Computed values

Crystal, Symmetry, Functional, Remark, Result, measured
Bi2Cs4Mg, Pbca, r²SCAN, -, calculated Eg^dir 0.83 eV, -
Bi2Ca2O5, P-1, HSE06, -, calculated Eg^dir 3.85 eV, -
4H-GaN, -, HSE06, -, calculated Eg^dir 3.10 eV; calculated band gap including spin-orbit coupling 3.09 eV; mass per unit volume 6.11 g cm⁻³; ΔE vs. competing phases -550 meV atom⁻¹, "GaN (2H, P63mc): band gap 3.39 eV (300 K); GaN (hexagonal, P63mc): band gap 3.45 eV; GaN (zincblende, wurtzite): density 6.1 g/cm³ (300 K)"
GeS, P63mc, HSEsol, -, calculated Eg^dir 2.95 eV; calculated band gap including spin-orbit coupling 2.53 eV; mass per unit volume 3.06 g cm⁻³; ΔE vs. competing phases 122 meV atom⁻¹, "GeS (Pnma): smallest direct gap 1.7 eV (single crystal, 20 K, photoreflectance), band gap 1.6 eV; GeS (amorphous): density 3.31 g/cm³ (freshly precipitated powder)"
O2SnZn, Pca21, r²SCAN+rVV10, -, calculated Eg^dir 2.67 eV, -
Ag2Cs4Te3, Pm, HSE06, -, calculated Eg^dir 1.05 eV; calculated band gap including spin-orbit coupling 0.96 eV, -
Hf3Ni3Bi3Sb, R3c, HSE06, -, calculated Eg^dir 0.99 eV, -
F5PbTb, P3m1, HSE06, 4f levels left out, calculated Eg^dir 6.29 eV, -
ordered AgInTe0.5Se1.5, C2, HSE06, -, calculated Eg^dir 0.93 eV, -
AlO(OH), Pmn21, HSE06, -, calculated Eg^dir 7.86 eV, -
CuGaSi2As4, I-42m, HSE06, -, calculated Eg^dir 0.77 eV, -
ordered CdSnSb0.5P1.5, C2, HSE06, -, calculated Eg^dir 0.80 eV, -